Calculated properties

PBEsol run on Sc4MnPd2Zn (R-3m) finished: bulk modulus B0 = 111 GPa
MACE-MPA-0 (machine-learned potential) run on Y3PdCd2 (P-3m1, #164) finished: bulk modulus B0 = 64 GPa
SevenNet-l3i5 (machine-learned potential) run on Zr4C2TeSe (P-6m2, #187) finished: bulk modulus B0 = 153 GPa
r2SCAN run on CaPd2GeSi (P4/nmm, #129) finished: bulk modulus B0 = 106 GPa
PBEsol run on IrGe2 (Fm-3m, #225) finished: bulk modulus B0 = 159 GPa
PBEsol run on Nb2AlN (P6_3/mmc, #194) finished: bulk modulus B0 = 207 GPa
PET-MAD-S 1.6 (machine-learned potential) run on RbKHgTe (F-43m, #216) finished: bulk modulus B0 = 15 GPa
PBEsol run on MgGa2SiN4 (Pmm2) finished: bulk modulus B0 = 176 GPa
SevenNet-l3i5 (machine-learned potential) run on CoCu3Ni4 (P4/mmm, #123) finished: bulk modulus B0 = 170 GPa
r2SCAN run on TaB (Fm-3m, #225), at the lattice parameters of TaC finished: bulk modulus B0 = 358 GPa [experiment: unstrained TaB (Cmcm): bulk modulus 302 GPa (compression measurement)]
PBEsol run on ZnRhSi2 (P4/nmm, #129) finished: bulk modulus B0 = 143 GPa
MACE-MPA-0 (machine-learned potential) run on MnPd4Cu (P-1, #2) finished: bulk modulus B0 = 142 GPa
EAM (force field) run on Co3Ag4Cu5 (P3m1) finished: bulk modulus B0 = 125 GPa
r2SCAN run on PbMnWO6 (P312, #149) finished: bulk modulus B0 = 111 GPa
PBEsol run on BeSc2SiN4 (I-42m, #121) finished: bulk modulus B0 = 164 GPa
PBEsol run on Ti4CoPd (P4/mmm, #123) finished: bulk modulus B0 = 157 GPa